DFT results

| Compound | Space group | Case | Theory | Remark | Result | expt. |
|---|---|---|---|---|---|---|
| Pb2SnI6 | P3m1 | Bi substituting for Pb (site 2 of 2), 1 in 8 | PBE+D3(BJ) | doubtful: the moment doesn't fit the electron count, so bands are partly filled on this k-mesh | calculated maximum bandgap in the neighbourhood of the Fermi energy 1.541 eV; calculated energy gap between occupied and unoccupied states 0.000 eV | - |
| alpha-cristobalite silica | - | - | HSE06@PBE | - | calculated minimum vertical band gap 7.264 eV | SiO2 (P42/mnm): optical gap 8.75 eV (single crystal, 290 K, optical absorption threshold) |